When Mg2Pb (Fm-3m) is measured, the volume is 26.38 Å³/atom (293 K, diffraction). BLYP predicts that Mg2Pb (space group Fm-3m) has a V/N of 28.6 A^3/atom.
Experiment gives La3Se4 (I-43d) a = 9.048 Å (diffraction). RPBE gives La3Se4 (space group I-43d) an a-axis length of 9.193 Å.
Measurements on SrSiO3 (C2/c) find a = 12.305, b = 7.129, c = 10.861 Å (single crystal, single-crystal diffraction, on the paper's own axes). revPBE predicts that α-strontium metasilicate has an a-axis length of 12.618 Å, a length of lattice vector b of 7.312 Å, a c-axis lattice parameter of 11.065 Å and an interaxial angle β of 111.74 degrees.
PBE predicts that CaZnOS (calcium zinc oxysulfide) (space group P6_3mc) has an E_form of -1.88 eV/atom.
PBE0 predicts that scheelite-type strontium tungsten oxide (remark: the highest polar mode's) has a zone-centre transverse optical phonon frequency of 818 cm^-1.
RPBE predicts that Hg3Se2Br2 (space group C2/m) (remark: it relaxed far from the starting structure) has an E_form of -0.27 eV/atom.
In the lab, FeGe (B20, P213) shows a saturation moment per atom of 0.5 μB (bulk, field-saturated helimagnet). optB88-vdW gives hexagonal iron monogermanide (space group P6/mmm) (remark: in its own antiferromagnetic order) a magnetic moment per atom of 0.00 μB per atom.
RPBE predicts that ReB4 (rhenium tetraboride) (space group P6_3/mmc) has a single-crystal elastic constant C33 of 979 GPa, a single-crystal elastic constant C44 of 169 GPa and a single-crystal elastic constant C66 of 216 GPa.
In the lab, Ta4AlC3 (P63/mmc) shows a = 3.09, c = 23.7 Å (β). LDA gives Ta4AlC3 MAX phase an a-axis length of 3.093 Å and a c-axis lattice parameter of 23.885 Å.
When NbCr2 (Fd-3m) is measured, the shear modulus is 79.6 GPa (experiment quoted from Chu et al. 1995), the Young's modulus is 214.1 GPa (experiment quoted from Chu et al. 1995) and the Poisson's ratio is 0.32 (experiment quoted from Thoma et al. 1997). PBEsol predicts that C15 NbCr2 has a G_iso of 65.4 GPa, a tensile modulus (isotropic) of 180 GPa, a polycrystalline Poisson's ratio ν of 0.378, a single-crystal elastic constant C11 of 325 GPa, a single-crystal elastic constant C12 of 208 GPa and a single-crystal elastic constant C13 of 208 GPa.
PBEsol gives Zn2MoO4(TeO3) (space group P2_1) an E_form of -1.58 eV/atom.
rev-vdW-DF2 predicts that spinel LiTi2O4 (space group Fd-3m) has a Ti spin moment of 0.00 μB.
revPBE+D3 gives α-iron tetraphosphide an a-axis length of 4.537 Å, a length of lattice vector b of 13.446 Å, a c-axis lattice parameter of 6.883 Å and an interaxial angle β of 101.51 degrees.
HISS predicts that Cs3Nb2AsSe11 (space group Cc) (on the r2SCAN+rVV10 structure) has a calculated smallest direct gap of 2.34 eV.
In the lab, ThSi (Pnma) shows a formation enthalpy of -126 kJ/mol (298 K). SCAN predicts that ThSi (thorium monosilicide) (space group Pnma) has an E_form of -0.67 eV/atom.
Experiment gives Mn2Al3Si3O11(OH)3 (P21/m) a volume of 9.33 Å³/atom (diffraction). RPBE gives sursassite (Mn2Al3Si3O11(OH)3) a V/N of 9.7 A^3/atom.